SnSb2Te4 [R-3m]
functional: r2SCAN+rVV10
volume per atom: 33 A^3/atom
measured: volume 31.94 Å³/atom (diffraction)

InAlBN3 [Cm], neutral B on the Al site (B_Al) (site 2 of 2), 36-atom cell
functional: r²SCAN
theoretical largest energy gap near the Fermi level: 1.152 eV
theoretical electronic gap between occupied and empty levels: 1.152 eV

ZrTiSi4 [Pm]
functional: GGA-PBEsol
unit-cell parameter a: 3.594 Å
length of lattice vector b: 3.605 Å
unit-cell edge length c: 7.241 Å
crystallographic density Dx: 4.594 g/cm³
mean nearest-neighbour (NN) spacing: 2.526 Å
average distance d_avg from Zr to the 10 nearest atoms: 2.780 Å

GaAlPSb [P3m1], Pb dopant on a Ga site (Pb_Ga), 1 in 9
functional: GGA-PBE
unit-cell parameter a: 4.155 Å
unit-cell edge length c: 6.867 Å
average distance from the dopant site to its 4 nearest neighbors: 2.817 Å
volumetric strain based on volume per atom: 2.266 %

In3PSb2 [P3m1], S dopant on a Sb site (S_Sb) (site 1 of 2), 1 in 8
functional: GGA-PBEsol
ΔE_sub: -0.4 eV

Ba3SrIn2Ta2O12 [I4mm]
functional: GGA-PBE
remark: doubtful
orientationally averaged effective hole mass (harmonic average): 0.665 mₑ

RbInBr4 [P21/c]
functional: GGA-PBEsol
minimum nearest-neighbour distance: 2.580 Å

CdHg2Zn3Se6 [Cm]
functional: Stillinger-Weber (force field)
arithmetic mean of the Voigt and Reuss shear moduli: 24.84 GPa
VRH Young's modulus: 65.42 GPa
Voigt-Reuss-Hill Poisson ratio ν_VRH: 0.317
polycrystalline longitudinal sound velocity: 3.776 km s⁻¹
polycrystalline transverse sound velocity: 1.955 km s⁻¹
Debye temperature ΘD from the average sound velocity: 222.2 K

HfZrN2(110) surface [P4/mmm], 9.1 Å film
functional: GGA-PBEsol
workfunction: 2.2 eV

ScGa2AlN4 [P-42m], Sn dopant on an Al site (Sn_Al), 1 in 4
functional: GGA-PBE
theoretical largest energy gap near the Fermi level: 1.979 eV
theoretical electronic gap between occupied and empty levels: 0.000 eV

CsRbTiF6(11-20) surface [P3m1], 12.1 Å film
functional: GGA-PBE
EA: 3.2 eV

zirconium titanate (ZrTiO4) [I-4m2]
functional: HSE
theoretical minimum vertical band gap: 4.084 eV
measured: ZrTiO4 (alloy, Pbcn): band gap 3.65 eV (diffuse reflectance at room temperature)

LiCrAsBr [P3m1], neutral Cr on the Li site (Cr_Li), 36-atom cell
functional: GGA-PBE
net spin magnetic moment per cell: 32 μ_B
maximum local spin moment: 3.449 μ_B

MgZn2O3 [C2/m]
functional: GGA-PBEsol
unit-cell parameter a: 15.61 Å
length of lattice vector b: 3.009 Å
unit-cell edge length c: 5.203 Å

Cs2PtI6 [Fm-3m]
functional: r²SCAN
polycrystalline longitudinal sound velocity: 1.857 km s⁻¹
polycrystalline transverse sound velocity: 1.051 km s⁻¹
Debye temperature ΘD from the average sound velocity: 99.33 K

PtNiGeSi [Pmn21], (100) surface, 3.5 Å film
functional: RPBE
workfunction: 4.7 eV

silica (SiO2), (0001) surface slab, about 7 Å thick
functional: r²SCAN
theoretical minimum vertical band gap: 4.141 eV

IGZO (InGaZnO4) [R3m]
functional: GGA-PBE
theoretical largest energy gap near the Fermi level: 1.247 eV
theoretical electronic gap between occupied and empty levels: 1.247 eV
measured: InGaZnO4 (R-3m): band gap 3.5 eV (single crystal)

L10 NiFe [P4/mmm]
functional: GGA-PBEsol
magnetic moment per atom: 1.6 μ_B/atom
measured: Fe0.5Ni0.5 (alloy, Fm-3m): saturation moment per atom 1.65 μB (magnetisation)

In2GaAlP4(11-20) surface [P3m1], 10.1 Å film
functional: r²SCAN
E_surf: 0.7 J m-2

BiSb3Se2Te4 [Pm]
functional: SevenNet-l3i5+D3(BJ) (machine-learned potential)
volume per atom: 30 A^3/atom

Mg4ZnO5 [Immm]
functional: GGA-PBEsol
bulk modulus: 163 GPa

tin monoxide (SnO) [Pmn21], freestanding sheet, 2 layers
functional: PBE0@PBE
theoretical energy gap: 3.6 eV
measured: SnO (P4/nmm): optical gap 4.2 eV (nanostructure, 1 layer, electron energy-loss onset)

triclinic CaGe2O5, neutral O vacancy (V_O) (site 5 of 5), 32-atom cell
functional: PBE0
theoretical largest energy gap near the Fermi level: 4.085 eV
theoretical electronic gap between occupied and empty levels: 4.085 eV